{"compound": "theta-aluminium oxide", "space_group": "C2/m", "system": "(100) surface plane, film thickness 22.9 Å", "method": "HSE06@PBE", "calculated smallest direct gap [eV]": 6.427, "measured": "bulk Al2O3 (R-3c): band gap 9.0 eV"}
{"compound": "M'-LuTaO4", "space_group": "P2/c", "system": "(010) surface, 10.8 Å film", "method": "PBE", "calculated smallest direct gap [eV]": 4.184}
{"compound": "ordered Hf₀.₅Ti₀.₅O₂", "space_group": "Pc", "system": "(010) surface plane, film thickness 4.7 Å", "method": "PBE", "calculated smallest direct gap [eV]": 3.857}
{"compound": "ordered Hf₀.₅Zr₀.₅O₂", "space_group": "Pmmn", "system": "(100) surface plane, film thickness 7.2 Å", "method": "PBE", "calculated smallest direct gap [eV]": 3.686}
{"compound": "ordered In₀.₅Ga₀.₅As₀.₅P₀.₅", "space_group": "P3m1", "system": "(11-20) surface plane, film thickness 4.1 Å", "method": "LDA", "calculated smallest direct gap [eV]": 1.836}
{"compound": "cadmium(II) sulfide", "system": "(110) thin film, with a thickness of about 10 Å", "method": "PBEsol", "calculated smallest direct gap [eV]": 1.549}
{"compound": "α-platinum(IV) oxide", "space_group": "P-3m1", "method": "PBE0@PBE", "calculated smallest direct gap [eV]": 4.178}
{"compound": "KHS", "space_group": "P21/m", "method": "PBE+D3(BJ)", "calculated smallest direct gap [eV]": 3.422}
{"compound": "LaY₂LuO₆", "space_group": "P3m1", "system": "(11-20) surface plane, film thickness 7.4 Å", "method": "HSE06@PBE", "calculated smallest direct gap [eV]": 4.397}
{"compound": "strontiofluorite (strontium difluoride)", "system": "(111) surface plane, film thickness 16.6 Å", "method": "HSE06@PBE", "calculated smallest direct gap [eV]": 8.549}
{"compound": "γ-InSe", "space_group": "R3m", "system": "sheet, 2 layers", "method": "HSE06@PBE", "calculated smallest direct gap [eV]": 1.681, "measured": "bulk InSe (rhombohedral, R3m): smallest direct gap 1.35 eV"}
{"compound": "ordered SnS₁.₅Se₀.₅", "space_group": "Cm", "method": "rev-vdW-DF2", "calculated smallest direct gap [eV]": 0.975}
{"compound": "MgSiO3", "space_group": "C2/m", "system": "(100) surface, 20.7 Å film", "method": "HSE06@PBE", "calculated smallest direct gap [eV]": 5.138, "measured": "bulk MgSiO3 (enstatite, Pbca): band gap 8.8 eV (300 K, normal-incidence specular reflectance)"}
{"compound": "Rb2S", "space_group": "Pnma", "system": "(010) surface, 5.0 Å film", "method": "PBEsol", "calculated smallest direct gap [eV]": 1.347}
{"compound": "ordered Ga₀.₅Al₀.₅N", "space_group": "R-3m", "system": "(11-20) surface plane, film thickness 8.8 Å", "method": "HSE06@PBE", "calculated smallest direct gap [eV]": 1.548}
{"compound": "hafnium germanate", "space_group": "P2/c", "system": "(001) surface plane, film thickness 4.9 Å", "method": "HSEsol", "calculated smallest direct gap [eV]": 4.284}
{"compound": "NaInSe₂", "space_group": "R-3m", "system": "(11-20) surface plane, film thickness 7.9 Å", "method": "HSE06@PBE", "calculated smallest direct gap [eV]": 2.646}
{"compound": "α-quartz silicon dioxide", "space_group": "P3₁21", "system": "(0001) surface plane, film thickness 9.1 Å", "method": "PBE", "calculated smallest direct gap [eV]": 4.296, "measured": "bulk SiO2 (P42/mnm): optical gap 8.75 eV (single crystal, 290 K, optical absorption threshold)"}
{"compound": "ordered WS₀.₅Se₁.₅", "space_group": "Pmc2₁", "system": "freestanding sheet, number of layers: 2", "method": "r2SCAN+D3(BJ)", "calculated smallest direct gap [eV]": 1.456}
{"compound": "orthorhombic magnesium germanium nitride", "space_group": "Pna2₁", "method": "PBE", "calculated smallest direct gap [eV]": 2.635, "measured": "MgGeN2 (Pna21): band gap 4.28 eV (film, optical transmittance)"}
{"compound": "diamond (carbon)", "method": "HSE06@PBE", "calculated smallest direct gap [eV]": 6.958, "measured": "smallest direct gap 7.12 eV (diamond, single crystal, 133 K, reflectance)"}
{"compound": "ordered Zr₀.₅Ti₀.₅NCl", "space_group": "P2/m", "system": "freestanding sheet, number of layers: 2", "method": "PBE+D3(BJ)", "calculated smallest direct gap [eV]": 1.643}
{"compound": "InGa₂Se₃", "space_group": "Cm", "method": "HSE06@PBE", "calculated smallest direct gap [eV]": 1.324}
{"compound": "SnHfO₄", "space_group": "I4₁md", "system": "(110) surface plane, film thickness 9.7 Å", "method": "PBE0@PBE", "calculated smallest direct gap [eV]": 4.898}